## tetragonal Cs2AuPBr6 (space group P4/mmm)
PET-OMAD-S (machine-learned potential) results
lowest zone-center optical phonon frequency (negative if imaginary): -74.05 cm⁻¹

## Al2SeS (space group P-6m2)
PBE+D3 results
remark: doubtful: it includes the strain energy of another functional's geometry
heat of formation: -0.85 eV atom⁻¹

## rhombohedral gallium monophosphide (GaP) (space group R-3m), (11-20) biaxial strain, ε∥ = +1%, ε⊥ = 0
PBEsol results
average nearest-neighbor distance: 2.300 Å
min. Ga–1NN distance: 2.382 Å
maximum first-shell bond length around gallium: 2.475 Å

## BiAsSe2 (space group P3m1)
PBE+D3(BJ) results
heat of formation: -0.19 eV atom⁻¹

## tetragonal Ga4Al2P3As3 (space group P-4m2)
r²SCAN results
computed electronic band gap: 1.61 eV

## rhombohedral BaNi2Sb2O8 (space group R3)
revPBE results
net magnetic moment μ: 0.00 μB/atom

## tetragonal CaGa4 (space group I4/mmm)
LDA (VWN) results
density of states within about 0.2 eV of the Fermi energy: 0.249 states/eV per atom

## trigonal YMoSe3 (space group P3m1), [11-20] axis strained uniaxially by -0.75%
PBE+D3(BJ) results
a-axis lattice constant: 3.949 Å
length of lattice vector c: 9.539 Å
volumetric mass density: 5.466 g/cm³
average nearest-neighbor distance: 2.554 Å
min. Y–1NN distance: 2.732 Å
maximum first-shell bond length around yttrium: 2.896 Å

## tetragonal HfZr2SnO8 (space group I-42m)
PET-OMat-S (machine-learned potential) results
volume: 11.6 Å³/atom

## monoclinic Sc3InAl2N6 (space group Cm)
PBEsol results
heat of formation: -1.34 eV atom⁻¹

## tetragonal Sn2Al (space group I4/mmm), [110] axis strained uniaxially by -1.5%
SevenNet-l3i5 (machine-learned potential) results
strain energy: 0.165 meV/atom
uniaxial normal stress (compression negative): -0.143 GPa

## tetragonal SnSi2Ge3 (space group I-4m2)
GW (G₀W₀@PBEsol) results
computed electronic band gap: 0.62 eV

## monoclinic Sn3GeSi2N8 (space group Pm)
PET-OMAD-S (machine-learned potential) results
volume: 13.6 Å³/atom

## Sn3S2Se4 (space group Cm)
PET-OMat-S+D3(BJ) (machine-learned potential) results
Voigt–Reuss–Hill shear modulus: 18.62 GPa
polycrystalline Young's modulus (Hill): 47.42 GPa
energy per atom referenced to the C2/m-ordered phase with 56% unlike pairs: 3.237 meV/atom
ν (Hill average): 0.274

## monoclinic Ca2TeO5 (space group C2/c)
PBE results
electron band mass: 0.47 m₀

## trigonal Ru3CoAl6 (space group P3m1), [1-100] axis strained uniaxially by +1%
PBEsol results
volume: 14.9 Å³/atom

## tetragonal NbCo2Al (space group P4/mmm)
LDA results
lowest zone-center optical phonon frequency (negative if imaginary): 171.1 cm⁻¹

## orthorhombic Fe2MnPtNi4 (space group Pmm2)
PBEsol results
remark: not the ground state
net magnetic moment μ: 1.45 μB/atom

## orthorhombic lead titanium oxide (PbTiO3) (space group Amm2), lattice fixed to that of PbZrO3
LDA results
electron band mass: 1.29 m₀

## Hf3GeO8 (space group P-43m)
PBEsol results
volume: 10.6 Å³/atom

## trigonal SnC2Si9 (space group P3)
GFN1-xTB (tight binding) results
volume: 18.2 Å³/atom

## cubic MgZnIn4O8 (space group F-43m)
PBEsol+D3(BJ) results
remark: doubtful: it includes the strain energy of another functional's geometry
heat of formation: -1.80 eV atom⁻¹

## tetragonal copper monoxide (CuO) (space group P42/mmc)
SevenNet-0 (machine-learned potential) results
volume: 11.1 Å³/atom
measured: CuO (C2/c): volume = 10.11 Å³/atom (diffraction)

## Cu2In2HfSnO8 (space group Imm2)
PBEsol results
volume: 12.7 Å³/atom